BaSi<sub>6</sub> [Cmcm, no. 63] by r²SCAN => ΔE<sub>f</sub> -0.1 eV atom⁻¹
Mo<sub>13</sub>Ba<sub>4</sub>O<sub>14</sub>N<sub>7</sub> [P4/mmm, no. 123] by r²SCAN => computed band gap 0.0 eV
DyRh2Be2 [P-3m1] by GGA-PBE => crystal density 8.06 g/cm³, DOS(E<sub>F</sub>) 0.39 per eV per atom
FeCsO<sub>2</sub> [I-42d, no. 122], transition: Néel by PBE force theorem, mean field => mean-field Néel temperature from the magnetic force theorem 2507 K
Cs5CuAs2 [R-3m] by r2SCAN+rVV10 => average volume per atom 38 Å3/atom
ZrBr [P2<sub>1</sub>/m, no. 11] by GGA-PBE => average volume per atom 26 Å3/atom [measured: ZrBr (R-3m): volume 24.86 Å³/atom (diffraction)]
Fe2HfSn [Fm-3m] by GGA-PBE => average volume per atom 15 Å3/atom
WCd<sub>2</sub>MgO<sub>6</sub> [I4/m, no. 87] by HSEsol => computed band gap 3.4 eV